DFT (PBEsol) gives NiCo3 in Pm-3m a net moment of 1.41 μB per atom.

DD-r²SCANH gives Sn2TiO4 in P42/mbc a calculated widest gap near the Fermi level of 2.195 eV and a calculated gap between filled and empty levels of 2.195 eV. Experimentally, it has an optical gap of 1.5 eV (roughly, the onset of the photovoltage, at an unstated temperature, by surface photovoltage spectroscopy, on a powder).

DFT (PBEsol) gives Ga₂Ni₃W in P4/mmm, tetragonal a calculated band gap of 0.00 eV.

r²SCAN+rVV10 gives a neutral Se interstitial in ordered PbSe₀.₃₇₅Te₀.₆₂₅ in P2/m, monoclinic (periodic cell with 32 atoms) a calculated widest gap near the Fermi level of 0.557 eV and a calculated gap between filled and empty levels of 0.557 eV.

HSE06 hybrid DFT predicts that the (100) HfPV₂ surface in Cmcm, orthorhombic (film 8.3 angstroms in thickness) has a work function of 3.43 eV.

PET-OMAD-S (machine-learned potential) gives the (100) TaW₆ surface in I4/mmm, tetragonal (film 7.9 angstroms in thickness) a surface energy of 4.13 J/m².

vdW-DF3-opt1 gives Ag₆Li₃Zn₅ in Amm2, orthorhombic a density of states within about 0.4 eV of the Fermi level of 0.289 states/eV per atom.

HSE06 hybrid DFT predicts that stannite Cu2HgSiTe4 in I-42m has a calculated smallest direct gap of 0.868 eV.

r²SCAN+rVV10 predicts that a neutral C vacancy defect (next to 1 Ta and 5 Ti) in C₅TaTi₄ in I4/m, tetragonal (periodic cell with 30 atoms) has a density of states within about 0.4 eV of the Fermi level of 0.207 states/eV per atom.

r²SCAN+D3(BJ) gives a neutral Sn vacancy defect (next to 6 Se) in SSe₃SnTi in P3m1, trigonal (supercell size: 36 atoms, reference: pure elements) a defect formation energy of 4.61 eV.

DFT (PBEsol) predicts that Zr on the Ca site in AlAu₂Ca in R-3m, rhombohedral (substitution level 1/8) has a substitution energy of 0.84 eV.

WC predicts that F₃Fe in I4₁/amd, tetragonal has a largest spin moment on one atom of 3.982 μB. Measurements on F3Fe (pyrochlore, Fd-3m) find an ordered moment of 3.32 μB (for Fe, neutron diffraction).

r²SCAN+rVV10 gives the (110) CrFeSb₄ surface in P2/m, monoclinic (film 11.1 angstroms in thickness) a work function of 4.69 eV.

HSE06 hybrid DFT predicts that the (100) Mg₂S₂SeZn surface in Cmc2₁, orthorhombic (film 11.9 angstroms in thickness) has a calculated smallest direct gap of 3.825 eV.

HSE06 hybrid DFT predicts that Al₂O₃ in Pbcn, orthorhombic has a calculated widest gap near the Fermi level of 7.409 eV and a calculated gap between filled and empty levels of 7.409 eV. Experiment gives Al2O3 (phase not stated) a band gap of 9.0 eV.

HSE06 hybrid DFT predicts that a neutral Al vacancy (next to 2 As and 2 P) in In2Al3PAs4 in I-4m2 (30-atom cell, from the pure elements) (remark: doubtful: it includes the strain energy of another functional's geometry) has a defect formation energy of 5.40 eV.

MACE-MPA-0 (machine-learned potential) gives a neutral Si vacancy defect (site 9 of 15) in ordered Sn₀.₀₆₂₅Si₀.₉₃₇₅ in P3m1, trigonal (64-atom host supercell, Si-rich regime) (remark: doubtful: the cells may differ in a second way, such as a distortion that only some of them made, so their differences needn't come from the stated change) a defect formation energy of 2.83 eV.

r2SCAN meta-GGA gives a neutral Sb vacancy defect (site 8 of 8) in ordered In₀.₃₇₅Ga₀.₆₂₅Sb in P3m1, trigonal (periodic cell with 48 atoms) a mean outward shift of the defect site's first shell of neighbours of -0.370 Å and a largest shift of a host atom of 0.619 Å.

PET-OMat-S (machine-learned potential) predicts that Co₂V₃Zr in Fmm2, orthorhombic (remark: doubtful: the cell and its end members may not have kept one structure) has an energy of mixing from V2Co and Zr2Co in the I4/mcm structure of 87.75 meV/atom.

HSE06 hybrid DFT predicts that the (110) surface of Mn2AgAl3 in P4/mmm (7.8 Å film) has a spin polarisation near the Fermi level of -42.26 % and a largest spin moment on one atom of 4.075 μB.

MACE-MPA-0 (machine-learned potential) gives Y on the Zr site in K₂Li₂Te₄Zr in C2, monoclinic (substitution level 1/4) a substitution energy of -0.18 eV.

r2SCAN meta-GGA gives Ge₂Sc in Cmcm, orthorhombic an energy of formation of -0.59 eV per atom.

DFT-LDA gives a neutral In vacancy defect (site 3 of 4) in GaIn₂P₃ in Cm, monoclinic (supercell size: 36 atoms, reference: pure elements) (remark: doubtful: it includes the strain energy of another functional's geometry) a defect formation energy of 4.08 eV.

HSE12s gives the (001) PPdTi surface in Pnma, orthorhombic (film 10.9 angstroms in thickness) a work function of 3.75 eV.

MGGAC gives the (11-20) InSbTe₂ surface in R3m, rhombohedral (film 4.3 angstroms in thickness) an ionization potential of 5.15 eV.

MACE-MPA-0 (machine-learned potential) gives NbVNi12In2 in I4/mmm a transverse speed of sound in a polycrystal of 3.084 km/s and an elastic Debye temperature of 442.2 K.

r2SCAN meta-GGA predicts that the (010) ordered ZnSe₀.₅Te₀.₅ surface in Cm, monoclinic (film 4.1 angstroms in thickness) has an ionization potential of 5.82 eV.

HSE06 hybrid DFT gives Pd on the Au site in AuCoSn₆ in R-3, rhombohedral (substitution level 1/4) a substitution energy of -0.60 eV.

PET-OMAD-S (machine-learned potential) predicts that the (10-10) LaNi₂ScSn₂ surface in P-3m1, trigonal (film 3.8 angstroms in thickness) has a surface energy of 1.48 J/m².

PBEsol+DMFT predicts that the (110) Heusler GaNi₂Ta surface (film 4.2 angstroms in thickness) has a largest lasting moment of a d shell in the paramagnet of 0.035 μB, a largest instantaneous moment of a d shell of 1.045 μB and a mass enhancement of the quasiparticles of 1.118.

vdW-DF gives Mo3S5Te in Cm a hole mass (harmonic mean over directions) of 0.993 m_e.

SCAN predicts that the (100) HNSr surface in Cmcm, orthorhombic (film 12.9 angstroms in thickness) has an ionization potential of 2.31 eV.